{"compound": "Hf2Zr2FeCoNi2", "space_group": "Amm2, No. 38", "system": "(2,2) superlattice", "method": "DFT-PBEsol", "volume [Å³/atom]": 15.7}
{"compound": "Ga2TeS", "space_group": "P63mc", "method": "r2SCAN+D3(BJ)", "volume [Å³/atom]": 25.8}
{"compound": "inverse Heusler Fe2CoGa", "method": "DFT (r2SCAN)", "volume [Å³/atom]": 11.7, "measured": "Fe2CoGa (Fm-3m): volume = 11.99 Å³/atom (diffraction)"}
{"compound": "Mg2RuCu", "space_group": "P4/mmm, No. 123", "method": "hybrid DFT (HSE06)", "volume [Å³/atom]": 14.9}
{"compound": "Ag2ScAlO4", "space_group": "P2/c", "system": "2 + 2 superlattice", "method": "HISS", "volume [Å³/atom]": 12.3}
{"compound": "tetragonal silver gallium disulfide", "method": "DFT (r2SCAN)", "volume [Å³/atom]": 21.5, "measured": "volume = 21.30 Å³/atom (diffraction)"}
{"compound": "BaMgPH", "space_group": "P3m1, No. 156", "method": "DFT (r2SCAN)", "volume [Å³/atom]": 21.3}
{"compound": "BaGaSnH", "space_group": "P3m1, No. 156", "method": "PET-MAD-S 1.6 (machine-learned potential)", "volume [Å³/atom]": 24.1}